Computed values

Formula	Space group	System	Theory	Remark	Result	observed
B-tantalum pentoxide	-	+1.5% uniaxial strain along [100]	DFT-r2SCAN	-	volume 12 Å³ per atom	unstrained Ta2O5 (Pmmm): volume 12.73 Å³/atom (diffraction)
Hf3Se2Te4	P-3m1, No. 164	-	rVV10	without LO-TO splitting	highest zone-center phonon 196 cm⁻¹	-
Cd2SeTe	P3m1, No. 156	-	DFT-PBEsol	-	volume 31 Å³ per atom	-
CsRbNbCl4Br2	I-4m2, No. 119	-	DFT (LDA)	-	density of states within about 0.2 eV of the Fermi level 1.160 states/eV per atom	-